With r2SCAN+U, we obtain for Mn7SiO12 (No. 142) a V/N of 10.5 Å3/atom. In experiments on it, the volume is 10.19 Å³/atom (diffraction).
Calculations on a neutral nickel vacancy defect in Cs2NiO2 (No. 139) with r2SCAN+U yield a ΔM_tot per vacancy of 2 Bohr magnetons.
Calculations on Cu7PdP8N16 (I-4) with B3LYP yield a V/N of 10.1 Å3/atom.
Calculations on the (201) BaPdSi surface (No. 198) with DFT (r2SCAN) yield an E_surf of 0.91 J m⁻².